Computed values

GGA-PBEsol predicts that matlockite (PbFCl) [P4/nmm, tetragonal] (at 4 GPa) has a static k value of 24.3.

Experiment gives unstrained GaP (zincblende, F-43m) a static permittivity of 11.1 (298 K). GGA-PBE gives zinc-blende GaP [F-43m] (+0.8% biaxial strain in the (001) plane) a static k value of 13.1.

GGA-PBEsol predicts that alpha-NaCoO2 (+2% uniaxial strain along [1-100]) (remark: doubtful) has a static k value of 11.3.

GGA-PBEsol predicts that GeSiN2O [Cm, monoclinic] (-0.75% biaxial strain in the (100) plane) has a static k value of 6.9.

Experiment gives SnO2 (P42/mnm) a static permittivity of 9 (ceramic). GGA-PBE predicts that anatase-type SnO2 [I41/amd, tetragonal] has a static k value of 10.0.

Measurements on Ge3N4 (phase not stated) find a static permittivity of 6.5 (film). r²SCAN predicts that alpha-Ge3N4 (-2.4% biaxial strain in the (0001) plane) has a static k value of 9.3.

GGA-PBEsol predicts that GeSiS4 [I-4, tetragonal] has a static k value of 8.6.

GGA-PBE predicts that CsBa2AsCl2 [P-6m2, hexagonal] (remark: doubtful) has a static k value of 14.7.

Measurements on unstrained ZnS (cubic, F-43m) find a static permittivity of 8.4. GGA-PBEsol predicts that zinc-blende ZnS [F-43m, cubic] (-0.75% uniaxial strain along [111]) has a static k value of 8.9.

GGA-PBEsol predicts that Sr3AsCl3 [Pm-3m] (on the lattice of Sr3PCl3) has a static k value of 10.0.

As measured, unstrained AlP (F-43m) has a static permittivity of 9.8 (compilation). GGA-PBEsol predicts that wurtzite AlP [P63mc, hexagonal] (+2.25% shear strain between [11-20] and [0001]) has a static k value of 10.7.

GGA-PBEsol predicts that InAl3P2As2 [Pmm2, orthorhombic] (-1.5% biaxial strain in the (010) plane) (remark: doubtful) has a static k value of 11.9.

GGA-PBEsol gives GeSiO4 [Cmmm, orthorhombic] (+2% uniaxial strain along [100], other dimensions held) a static k value of 13.0.

r²SCAN predicts that GaAl4P4As [R3m, rhombohedral] has a static k value of 10.0.

Measurements on unstrained ZrSiO4 (tetragonal, I41/amd) find a static permittivity of 12. GGA-PBE predicts that ZrSiO4 [Cmmm, orthorhombic] (on the lattice of TiSiO4) (remark: doubtful) has a static k value of 21.2.

As measured, Ta2O5 (amorphous) has a static permittivity of 25. GGA-PBEsol gives the tantalum oxide Ta2O5 [Cmmm, orthorhombic] a static k value of 123.6.

In the lab, unstrained YPO4 (xenotime, I41/amd) shows a static permittivity of 8.1 (natural mineral). GGA-PBEsol gives YPO4 [I41/amd, tetragonal] (on the lattice of ScPO4) a static k value of 7.8.

GGA-PBE gives BC2N [P2221, orthorhombic] (at 4 GPa) a static k value of 6.7.

Experiment gives KI (Fm-3m) at ambient pressure a static permittivity of 5.1 (table mostly at 300 K). GGA-PBE predicts that the potassium iodide KI [P63/mmc, hexagonal] (at 1 GPa) has a static k value of 5.2.

As measured, ZnSe (zincblende, F-43m) has a static permittivity of 9.2. GGA-PBEsol gives hexagonal ZnSe (remark: doubtful) a static k value of 10.0.

GGA-PBEsol gives tetragonal BaC2 [I4/mmm] a static k value of 12.1.

GGA-PBEsol predicts that post-perovskite NaMgF3 has a static k value of 6.3.

GGA-PBEsol predicts that ScBN2 [R3m, rhombohedral] has a static k value of 22.4.

GGA-PBE gives the indium aluminum oxide InAlO3 [R3m, rhombohedral] a static k value of 10.6.

GGA-PBEsol predicts that MgZnO2 [P-6m2] (-1.5% biaxial strain in the (10-10) plane, other dimensions held) has a static k value of 9.7.

GGA-PBE predicts that the scandium gallium nitride Sc2GaN3 [Immm, orthorhombic] has a static k value of 111.0.

GGA-PBEsol predicts that Zn2SSe [P-4m2, tetragonal] (+3% biaxial strain in the (100) plane) (remark: doubtful) has a static k value of 10.4.

PBE+D3(BJ) gives tetragonal BiOI [P4/nmm] a static k value of 43.6.

r²SCAN gives the aluminum indium nitride Al5InN6 [P31m, trigonal] a static k value of 8.9.

GGA-PBE predicts that In2GaAlO6 [P-6m2] has a static k value of 11.9.

In experiments on unstrained SiO2 (quartz, P3121), the static permittivity is 4.5 (at 1.8 GHz). GGA-PBEsol gives quartz (SiO2) [P3221, trigonal] (-3% uniaxial strain along [1-100]) a static k value of 4.7.

Measurements on unstrained ZnO (P63mc) find a static permittivity of 8.8 (298 K). GGA-PBE gives wurtzite ZnO [P63mc, hexagonal] (+1% uniaxial strain along [0001], other dimensions held) (remark: doubtful) a static k value of 11.4.